First-principles data

trigonal ordered ZnS<sub>0.5</sub>Se<sub>0.5</sub> [P3m1], +2% biaxial strain in the (0001) plane, other dimensions held by r²SCAN (remark: without LO-TO splitting) => top zone-centre optical mode 292 1/cm
TiV2NbO8 [Pm], -1.5% uniaxial strain along [001] by PBEsol => density of states N(E) averaged over approximately E<sub>F</sub> ± 0.4 eV 0.326 states/eV per atom, spin polarization P close to the Fermi level 46.65 %, maximum spin magnetic moment on a single atom 0.918 μB, strain energy per atom 0.570 meV atom⁻¹, uniaxial tensile stress (negative in compression) -0.603 GPa
hexagonal La<sub>2</sub>MoN<sub>4</sub>V [P-6m2], +3% biaxial strain in the (0001) plane by PBE => computed band-gap energy 0.00 eV
chalcopyrite AgInSe<sub>2</sub> [I-42d] by PBEsol => E<sub>f</sub> -0.37 eV/atom [measured: formation enthalpy = -241.8 kJ/mol]
tetragonal CaLiMg<sub>2</sub> [P4/mmm], +3.6% biaxial strain in the (001) plane by MACE-MPA-0 (machine-learned potential) => strain energy per atom 5.078 meV atom⁻¹, average in-plane stress (σ<sub>xx</sub> + σ<sub>yy</sub>)/2 (tensile > 0) 0.851 GPa
tetragonal CoMnO<sub>5</sub>Sr<sub>2</sub> [P4/mmm], +2.4% uniaxial strain along [001], other dimensions held by revPBE => density of states N(E) averaged over approximately E<sub>F</sub> ± 0.2 eV 0.660 states/eV per atom, spin polarization P close to the Fermi level -71.04 %, maximum spin magnetic moment on a single atom 3.248 μB, strain energy per atom 4.892 meV atom⁻¹, uniaxial tensile stress (negative in compression) 4.681 GPa
Fe3Pt2Co3 [P-4m2], +1% biaxial strain in the (001) plane by PET-OMat-S (machine-learned potential) => mean atomic volume 12.7 Å^3/atom
monoclinic AlCu<sub>3</sub>O<sub>8</sub>V<sub>3</sub> [C2/m] by r²SCAN => maximum spin magnetic moment on a single atom 1.840 μB
tetragonal FeMnNi<sub>6</sub> [P4/mmm], -3% biaxial strain in the (001) plane, other dimensions held by PBEsol => net magnetization 1.16 Bohr magnetons per atom
ZrTiO4 [Pmn21] by PBEsol => computed band-gap energy 3.19 eV [measured: ZrTiO4 (alloy, Pbcn): band gap = 3.65 eV (diffuse reflectance at room temperature)]
orthorhombic PdSn [Pnma], +2% biaxial strain in the (100) plane by PBEsol (remark: doubtful) => strain energy per atom 4.934 meV atom⁻¹
tetragonal NiW [P4/mmm] by r²SCAN => computed band-gap energy 0.00 eV
cubic Al<sub>6</sub>Cd<sub>4</sub>O<sub>12</sub>S [I-43m], -2% uniaxial strain along [111] by PET-OMat-S+D3(BJ) (machine-learned potential) => strain energy per atom 1.831 meV atom⁻¹, uniaxial tensile stress (negative in compression) -1.872 GPa
hexagonal Fe<sub>2</sub>Mo [P6<sub>3</sub>/mmc], +1% uniaxial strain along [11-20] by PBEsol (remark: doubtful) => density of states N(E) averaged over approximately E<sub>F</sub> ± 0.4 eV 1.233 states/eV per atom, spin polarization P close to the Fermi level 8.99 %, maximum spin magnetic moment on a single atom 1.188 μB
cubic AlN [Fm-3m] by revPBE+D3(BJ) => compression modulus 270 GPa [measured: bulk modulus = 304 GPa (shock compression equation of state)]
half-Heusler TiPtSn [F-43m], +3% biaxial strain in the (001) plane by PBE => strain energy per atom 19.46 meV atom⁻¹, average in-plane stress (σ<sub>xx</sub> + σ<sub>yy</sub>)/2 (tensile > 0) 5.360 GPa